Computed values

Calculations on SrLa₃MgAlO₈ in Amm2 with HSE06 hybrid DFT yield a volume of 13 Å³/atom. Calculations on Bi₃Sb₂Te₂ in C2/m with r2SCAN+rVV10 yield a volume of 35 Å³/atom. Calculations on MnCr₂O₈ in P3̄ with HSE06+D3 yield a volume of 13 Å³/atom. Calculations on TiTaMo in C2/m with r2SCAN meta-GGA yield a volume of 17 Å³/atom. Calculations on P₃N₃Br₃F₃ in Cmc2₁ with r2SCAN+rVV10 yield a volume of 20 Å³/atom. Experiment gives P3N3Br3F3 (Cmc21) a volume of 21.12 Å³/atom (diffraction). Calculations on Ca₂YMn₃O₉ in Pnma with r2SCAN+U yield a volume of 11 Å³/atom. Calculations on Ca₃NbO₆ in R3̄ with r2SCAN meta-GGA yield a volume of 14 Å³/atom. With r2SCAN meta-GGA, we obtain for Nb₄AlC₂ in Cmcm a volume of 14 Å³/atom. With r2SCAN meta-GGA, we obtain for HfSbTe in P4/nmm a volume of 25 Å³/atom. With r2SCAN+rVV10, we obtain for Mg₅O(OH)₈ in P3̄m1 a volume of 8 Å³/atom. With r2SCAN meta-GGA, we obtain for Rb3BP2 in C2/c a volume of 33 Å³/atom. As measured, Rb3BP2 (C2/c) has a volume of 32.33 Å³/atom (diffraction). Calculations on NaPt₄Si₃ in P4/mmm with r2SCAN meta-GGA yield a volume of 16 Å³/atom.